crystal  space group  system  method  remark  volume per atom [Å3/atom]  measured
HfPbPd  F-43m  -  HSE06  -  22  -
hanawaltite (Cl2Hg7O3)  -  -  r2SCAN+D4  -  22  volume 22.09 Å³/atom (diffraction)
CaCu2O3  Pmmn  -3% uniaxial strain along [100]  PBEsol  -  12  -
O2Sn  I4/m  -  rigid-ion Morse (force field)  -  15  O2Sn (P42/mnm): volume 11.92 Å³/atom (diffraction)
Cd2GeO6Si  R3  -  r2SCAN  -  11  -
In4Sn4BiSb3  Cm  -  r2SCAN  -  30  -
Hg3STe2  C2  C2 order with 48% unlike pairs  PBEsol+D3(BJ)  doubtful: it relaxed to a cell whose proportions differ from the given one's by over 8%  26  -
Au3Cd  I4/mmm  +1% uniaxial strain along [110]  PBEsol  -  18  unstrained Au3Cd (P4/mmm): volume 17.46 Å³/atom (diffraction)
As3Mn4P  Pm  -  PBEsol  -  13  -
ClF6K  R-3m  +1.6% biaxial strain in the (11-20) plane  r2SCAN  -  15  -
KO6Zr3  Cm  -  SevenNet-l3i5 (machine-learned potential)  -  14  -
O2Pb2Se2Zr  I4/mmm  +3% uniaxial strain along [110]  PET-OMAD-S (machine-learned potential)  -  20  -
Co3CuRu3  R3m  -  PBEsol  -  12  -
Li2MgGeS4  I-4  -  PBEsol  -  21  -
Ni4RuSi5  Cmmm  -  PBEsol  -  11  -
PdTa  P4/nmm  -1.5% biaxial strain in the (001) plane  EAM (force field)  doubtful: it relaxed to a cell whose proportions differ from the given one's by over 8%  17  -